Bi$_{4}$Ni(100) [P4/nbm] (6.5 Å film) was studied in SG4 (remark: doubtful: it includes the strain energy of another functional's geometry), where its γ$_{surf}$ equals 0.5 J m⁻².
Within r2SCAN meta-GGA, the neutral nitrogen vacancy (VN) (site 3 of 3) in In$_{6}$N$_{5}$As [Cm] (36-atom cell, from the pure elements) is found to have a defect formation energy of 1.0 eV.
Substitutional hafnium (HfAu) in Au (1 in 27) was studied in r2SCAN+SOC, where its DOS within ~0.4 eV of E$_{F}$ equals 0.354 states/eV per atom.
A silicon substitutional on carbon (SiC) (site 2 of 6) in ZrHf$_{2}$Al$_{4}$C$_{6}$ [R3m] (1 in 24) was studied in vdW-DF3-opt1 (remark: doubtful: it includes the strain energy of another functional's geometry), where its substitutional energy equals 3.2 eV.
A neutral palladium antisite on the ruthenium site (PdRu) in Pd$_{5}$RuNb$_{2}$ [Pbam] (32-atom cell) was studied in r2SCAN meta-GGA, where its DOS within ~0.4 eV of E$_{F}$ equals 0.809 states/eV per atom.
Experimentally, GaMn2V (Fm-3m) has a saturation moment per atom of 0.415 μB (L2_1). GaMn$_{2}$V [Fm-3m] was studied in DFT (PBEsol) (remark: doubtful), where its magnetic moment per atom equals 0.5 μ_B/atom.
The neutral cesium vacancy (VCs) in TiCs$_{2}$Sb$_{2}$ [Ibam] (30-atom cell, from the pure elements) was studied in DFT-LDA (remark: doubtful: it includes the strain energy of another functional's geometry), where its defect formation energy equals 2.4 eV.
Experiment gives undoped SnSr2O4 (Cmce) an optical gap of 4.6 eV (roughly, at an unstated temperature, by optical absorption). A copper substitutional on tin (CuSn) in SnSr$_{2}$O$_{4}$ [P4$_{2}$/ncm] (1 in 4) was studied in HSE06 hybrid DFT (remark: doubtful: the cells may differ in a second way, such as a distortion that only some of them made, so their differences needn't come from the stated change), where its theoretical maximum gap around the Fermi energy equals 1.599 eV and its theoretical gap between the highest occupied and lowest unoccupied levels equals 1.072 eV.
ZnZr$_{5}$ [P4/mmm] was studied in HSE06 hybrid DFT, where its E$_{f}$ equals 0.0 eV/atom.
Within DFT (PBEsol), Cd$_{3}$Mg$_{2}$Se$_{2}$Te$_{3}$(010) [Imm2] (4.5 Å film) is found to have an E$_{vac}$ − E$_{VBM}$ of 5.6 eV.
Within r2SCAN+D3(BJ), a 2D sheet of ZrCu$_{2}$S$_{3}$ [P2$_{1}$/m] (1 layer) is found to have an E$_{f}$ of -0.9 eV/atom.
TaVPd2 [P4mm] was studied in DFT (PBEsol), where its DOS within ~0.4 eV of E$_{F}$ equals 0.854 states/eV per atom, its degree of spin polarisation around E$_{F}$ equals 3.57 %, its maximum atom-resolved spin moment equals 0.101 Bohr magnetons and its formation energy referenced to the P4/nmm phases of TaPd and VPd equals 12.00 meV/atom.
Within HSE06 hybrid DFT, an antimony substitutional on selenium (SbSe) (site 1 of 2) in AgLa$_{5}$Se$_{8}$ [I-4] (1 in 16) is found to have a theoretical maximum gap around the Fermi energy of 1.060 eV and a theoretical gap between the highest occupied and lowest unoccupied levels of 0.000 eV.
A zinc substitutional on gallium (ZnGa) in Ga$_{2}$Ru$_{3}$La$_{5}$ [I2$_{1}$3] (1 in 8) was studied in HSE06 hybrid DFT, where its theoretical gap between the highest occupied and lowest unoccupied levels equals 0.000 eV.
Within r2SCAN meta-GGA, Ni substituting for Pd in ScPdAuCu [I-4m2] (1 in 8) is found to have a DOS within ~0.4 eV of E$_{F}$ of 0.369 states/eV per atom.
Within DFT (PBEsol), AgCuCr$_{2}$SbS$_{6}$ [C2] is found to have an E$_{f}$ of -0.4 eV/atom.
Zn$_{3}$S$_{2}$Te [P3m1] was studied in OFR2 (remark: doubtful: it includes the strain energy of another functional's geometry), where its E$_{f}$ equals -0.7 eV/atom.
Within BEEF-vdW, a neutral Ce vacancy in CeAl2Ge2 [P-3m1] (30-atom cell, from the pure elements) (remark: doubtful: it includes the strain energy of another functional's geometry) is found to have a defect formation energy of 2.2 eV.
FeTa [Pm-3m] was studied in DFT (PBEsol), where its magnetic moment per atom equals 0.4 μ_B/atom.
PtTeSe$_{4}$ [P-1] was studied in PET-OMat-S+D3(BJ) (machine-learned potential), where its minimum optical phonon frequency ω$_{min}$ at the Γ point (imaginary modes negative) equals 63.48 1/cm.
A ruthenium substitutional on zirconium (RuZr) (8-fold site) in Zr$_{3}$GeO$_{8}$ [I-42m] (1 in 6) was studied in DFT (PBEsol) (remark: doubtful), where its theoretical maximum gap around the Fermi energy equals 0.925 eV.
Within HISS, a gallium substitutional on boron (GaB) in YB$_{6}$ [Pm-3m] (1 in 24) is found to have a DOS within ~0.4 eV of E$_{F}$ of 0.108 states/eV per atom.
Within DFT-LDA, a bromine substitutional on tellurium (BrTe) (site 1 of 4) in Cd$_{7}$Se$_{3}$Te$_{4}$ [R3m] (1 in 12) (remark: doubtful: it includes the strain energy of another functional's geometry) is found to have a substitutional energy of -0.1 eV.
ZrSc$_{2}$Ba$_{3}$O$_{9}$ [P-3m1] was studied in MACE-MPA-0 (machine-learned potential), where its G$_{H}$ equals 54.24 GPa, its VRH Young's modulus equals 141.7 GPa, its c$_{11}$ equals 191.1 GPa, its c$_{12}$ equals 82.77 GPa, its c$_{13}$ equals 92.87 GPa and its c$_{33}$ equals 179.4 GPa.
Within r2SCAN+rVV10, CuPdBr$_{6}$ [C2/m] is found to have a magnetic moment per atom of 0.1 μ_B/atom.
Within PBEsol+SOC, SnFe$_{3}$(111) [Pm-3m] (4.3 Å film) is found to have a γ$_{surf}$ of 1.4 J m⁻².
CuNi$_{2}$(001) [C2/c] (10.1 Å film) was studied in HSE06 hybrid DFT (remark: doubtful: the cells may be in different spin or electronic states, so their differences needn't come from the stated change), where its E$_{vac}$ − E$_{F}$ equals 4.3 eV.
CoW$_{4}$MoTa$_{6}$ [Imm2] was studied in HSE12, where its theoretical VBM–CBM gap equals 0.0 eV.
The neutral palladium vacancy (VPd) in PdRu$_{3}$Ti$_{8}$ [P4/mmm] (48-atom cell, from the pure elements) was studied in PET-MAD-S 1.6 (machine-learned potential), where its defect formation energy equals 2.2 eV.
Cu$_{4}$Pt$_{3}$Co [P-1] was studied in DFT (PBEsol), where its DOS within ~0.4 eV of E$_{F}$ equals 0.723 states/eV per atom, its degree of spin polarisation around E$_{F}$ equals -41.51 % and its maximum atom-resolved spin moment equals 1.715 Bohr magnetons.
Within HSE06 hybrid DFT, Zn$_{4}$Ru(110) [I4/m] (8.8 Å film) (remark: doubtful: it includes the strain energy of another functional's geometry) is found to have a γ$_{surf}$ of 1.0 J m⁻².
Ga$_{3}$AlIn$_{6}$P$_{4}$As$_{6}$ [Pm] was studied in HSE06 hybrid DFT, where its formation energy referenced to the R3m phases of In$_{3}$Ga$_{2}$P$_{2}$As$_{3}$ and In$_{3}$Al$_{2}$P$_{2}$As$_{3}$ equals -1.969 meV/atom.